First-principles data

crystal  space group  system  theory  remark  result  experimental value
GaV₄S₈  F4̄3m, No. 216  -  LAK  -  density of states within about 0.4 eV of the Fermi level 0.654 states/eV per atom  -
SrCaCu2As2  P-3m1  +1.5% uniaxial strain along [0001], other dimensions held  DFT (r2SCAN)  doubtful: the gap is so narrow that the bands may be crossed or inverted  calculated smallest direct gap 0.598 eV  -
TaSrH₇  P2₁/m, No. 11  -  hybrid DFT (HSE06)  -  shortest distance from Ta to its first shell of neighbours 1.761 Å; longest distance from Ta to its first shell of neighbours 2.050 Å  -
Ga₂Rh₂U  Fmmm, No. 69  -  DFT (r2SCAN)  -  net moment 0.00 μB per atom  -
ordered InBr₀.₈I₀.₂  C2/m, No. 12  [001], [010] shear strain component = +3.6%  WC  doubtful  hole mass (harmonic mean over directions) 0.233 m_e  -
MgMnZn  P4/nmm  -  PET-OMat-S (machine-learned potential)  doubtful: it relaxed to a cell whose proportions differ from the given one's by over 8%  volume 16.0 Å³ per atom  -
InSb₄Te₇  P3̄m1, No. 164  -1.6% biaxial strain parallel to (0001)  r2SCAN+D3(BJ)  -  volume 31.6 Å³ per atom  -
GaScGe  Cmcm, No. 63  fixed ScSiGe cell  DFT-PBEsol  -  elastic Debye temperature 334.8 K  -
Ba2LaRuO6  R-3  -1.6% uniaxial strain along [1-100]  DFT (r2SCAN)  -  largest spin moment on one atom 2.099 μB; energy relative to the unstrained cell 0.042 meV/atom; uniaxial stress, positive in tension -0.291 GPa  unstrained Ba2LaRuO6 (P-1): ordered moment = 1.96 μB (powder, for Ru, neutron diffraction)
AlAuNb  P6₃/mmc, No. 194  -  DFT (r2SCAN)  -  energy of formation -0.33 eV per atom  -
Ir2PtNi  P4/mmm  -  hybrid DFT (HSE06)  doubtful: it includes the strain energy of another functional's geometry  energy relative to the I-4m2 structure 79.91 meV/atom  -
Sn₂Na₄Ba₂SeS₅Te₂  Cm, No. 8  -  HLE16  doubtful  mean electron mass 1.60 electron masses  -
InNi  Cmmm, No. 65  9 GPa  PBEsol+DMFT  -  largest lasting moment of a d shell in the paramagnet 0.035 μB; largest instantaneous moment of a d shell 0.913 μB; mass enhancement of the quasiparticles 1.199  -
Zr₃HfSe₆Te₂  P3m1, No. 156  3 GPa  r2SCAN-L  -  calculated band gap 0.00 eV  -
GaBiSn₂Se₂S₃  Cm, No. 8  -  PET-OMat-S (machine-learned potential)  -  volume 27.6 Å³ per atom  -
Sn₂CuLu  P4/nmm, No. 129  -  PET-OMAD-S (machine-learned potential)  -  energy of formation -0.46 eV per atom  -